Compound  Space group  System  Theory  Remark  Result  measured
ordered In0.75Al0.25Sb0.75As0.25  Pmmm, #47  -  LDA  -  V/N 24.9 Å^3/atom  -
Rb2AuGaH6  Fm-3m, #225  -  PET-MAD-S 1.6 (machine-learned potential)  without LO-TO splitting  top zone-centre optical mode 961 1/cm  -
ordered Ge0.5Si0.5O2  Cmmm, #65  -  r2SCAN  -  V/N 8.6 Å^3/atom  -
Lu2Pb2O7  Fd-3m, #227  -  PBEsol  -  V/N 13.1 Å^3/atom  -
orthorhombic FeSe2  -  -  r2SCAN  -  hole eff. mass (directional harmonic avg.) 0.666 m_0  -
TiSO5  Pnma, #62  applied [100]–[001] shear of +1.5%  PBE  -  calculated minimum direct band gap 2.186 eV  -
wurtzite InSb  P63mc, #186  -  PBEsol  -  lattice constant a 4.600 angstrom; unit-cell parameter c 7.568 angstrom; calculated density 5.666 g/cc; ⟨dNN⟩ 2.822 angstrom; distance from antimony to the closest atom in its first coordination shell 2.822 angstrom; distance from antimony to the furthest atom in its first coordination sphere 2.830 angstrom  InSb (F-43m): density = 5.78 g/cm³ (300 K); InSb (P63mc): a = 4.571, c = 7.522 Å (nanostructure, X-ray diffraction)
ordered In0.375Al0.625P  P3m1, #156  -  r2SCAN  -  hole eff. mass (directional harmonic avg.) 0.391 m_0  -
gamma′-Fe3NiN  -  -1.5% strain applied along the [110] axis  PBEsol  -  spin polarization ratio near the Fermi energy -42.11 %; largest on-site spin moment 2.279 μB; elastic strain energy 1.630 meV atom⁻¹; uniaxial stress (tension positive) -2.790 GPa  -
RbZn4As3  P4/mmm  +1.5% biaxial strain in the (001) plane  PET-OMat-S (machine-learned potential)  -  elastic strain energy 2.539 meV atom⁻¹; direction-averaged in-plane stress σip (positive for tension) 1.149 GPa  -
ScAl3O6  R3, #146  fixed ScGa3O6 cell  r2SCAN  -  calculated band gap 5.09 eV  -
GeC3Si6  Cm, #8  +2% biaxial strain parallel to (001), zero out-of-plane strain  PBEsol  doubtful  elastic strain energy 9.740 meV atom⁻¹  -